DFT results

LDA gives ZrSiO₄ (space group F-43m) a shear modulus (Hill average) of 19.64 GPa, a Young's modulus (Hill average) of 55.63 GPa, an elastic constant C11 of 128.4 GPa, an elastic constant C12 of 102.2 GPa and an elastic constant C44 of 25.75 GPa. Measurements on ZrSiO4 (I41/amd) find a shear modulus of 109.3 GPa (single crystal, 295 K, Voigt-Reuss-Hill average of measured adiabatic elastic constants). Measurements on ZrSiO4 (phase not stated) find a Young's modulus of 195 GPa (298 K).

SevenNet-0 (machine-learned potential) gives KLiNb2Se4 (space group P-3m1) a shear modulus (Hill average) of 27.59 GPa, a Young's modulus (Hill average) of 72.41 GPa, an elastic constant C11 of 120.0 GPa, an elastic constant C12 of 65.59 GPa, an elastic constant C13 of 27.88 GPa and an elastic constant C33 of 105.5 GPa.

SevenNet-0 (machine-learned potential) predicts that S (space group P3121) (remark: doubtful: it relaxed to a cell whose proportions differ from the given one's by over 8%) has a shear modulus (Hill average) of 1.78 GPa, a Young's modulus (Hill average) of 4.54 GPa, an elastic constant C11 of 2.74 GPa, an elastic constant C12 of 1.44 GPa, an elastic constant C13 of 0.96 GPa and an elastic constant C33 of 30.36 GPa. As measured, S (Fddd) has a Young's modulus of 19.4 GPa. As measured, S (orthorhombic, Fddd) has a shear modulus of 5.3 GPa (single crystal, 298 K, isotropic average).

PBE gives wurtzite InN (space group P63mc) a shear modulus (Hill average) of 53.00 GPa, a Young's modulus (Hill average) of 138.8 GPa, an elastic constant C11 of 199.3 GPa, an elastic constant C12 of 92.67 GPa, an elastic constant C13 of 75.40 GPa and an elastic constant C33 of 205.4 GPa. Experiment gives it a C12 of 104 GPa (298 K). Experiment gives InN (P63mc) a C11 of 225 GPa (film, grazing-incidence inelastic x-ray scattering), a C13 of 108 GPa (film, grazing-incidence inelastic x-ray scattering) and a C33 of 265 GPa (film, grazing-incidence inelastic x-ray scattering).